At the r2SCAN level, the (001) surface of TaVSi (space group I4/mmm) shows a surface energy of 2.46 J/m2.
According to HSE06, LuN3Zn3 (space group P63/mmc) has an energy of formation of -0.52 eV/atom.
According to PBE, F5H4Na (space group I41/a) has a net moment of 0.00 μB/atom.
At the r2SCAN level, Cu2Ge2Th (space group I4/mmm) shows a shear modulus of 51.7 GPa and a Young's modulus of 136 GPa.
According to HSE06, CdHgSe2 (space group P212121) has a calculated least direct gap of 1.10 eV.
At the HSEsol level, AgCl3Rb (space group I4/mmm) shows an energy of formation of -1.13 eV/atom.
At the HSE06 level, S2Sb2Se (space group P21) shows a calculated band gap of 1.82 eV. Measurements on S2Sb2Se (alloy, Pnma) find a band gap of 1.42 eV (film, optical transmission).
At the r2SCAN level, GdP2Ru2 (space group I4/mmm) shows a bulk modulus of 162 GPa.
At the r2SCAN+rVV10 level, Au2P2Rb2Se6 (space group C2/m) shows a density of 5.50 g/cm³, an energy above competing phases of -15 meV/atom and a cohesive energy of 3.28 eV/atom.
According to r2SCAN+rVV10, alpha-AgO3V has a volume of 14.7 Å³/atom. In experiments on it, the volume is 14.08 Å³/atom (diffraction).
At the r2SCAN+rVV10 level, SbAs7 (space group R3m) shows a net moment of 0.00 μB/atom.
At the r2SCAN+rVV10 level, AlCu3S4 (space group Pmn21) shows a density of 4.06 g/cm³, an energy above competing phases of 20 meV/atom, a cohesive energy of 4.17 eV/atom and a states at Fermi level of 0.71 per eV per atom.
At the r2SCAN level, AlH4K (space group I41/a) shows a net moment of 0.00 μB/atom.
At the DD-r2SCANH with spin-orbit coupling level, monoclinic O4WZn shows an excess of the least direct gap over the band gap by DD-r2SCANH of 0.04 eV.
At the PBE level, SrBeSi (space group P63/mmc) shows a volume of 21.5 Å³/atom.
According to r2SCAN, Cs2Hg2O3 (space group Imm2) has a net moment of 0.00 μB/atom.
According to r2SCAN, CoNa2O3 (space group C2/m) has an energy of formation of -1.47 eV/atom.
According to rev-vdW-DF2, O8P4 (space group C2/c) has an energy of formation of -1.86 eV/atom.
According to PBE, Cs2CuF4 (space group Cmce) has an energy of formation of -2.27 eV/atom.
According to r2SCAN+rVV10, Br6Mg2Sr (space group P-31m) has an energy of formation of -1.92 eV/atom.
According to HSE06, N4ThZn4 (space group P-3m1) has a calculated least direct gap of 0.43 eV, a density of 7.42 g/cm³ and an energy above competing phases of 173 meV/atom.
According to r2SCAN+U, NiF3 (space group C2/c) has a density of 4.49 g/cm³ and an energy above competing phases of 17 meV/atom.
At the r2SCAN level, Al3Li (space group P63/mmc) shows a density of 2.28 g/cm³, an energy above competing phases of 39 meV/atom, a cohesive energy of 3.15 eV/atom and a states at Fermi level of 0.32 per eV per atom.
According to r2SCAN+rVV10, O10Pb2RbTa3 (space group P4/mmm) has an energy of formation of -2.65 eV/atom.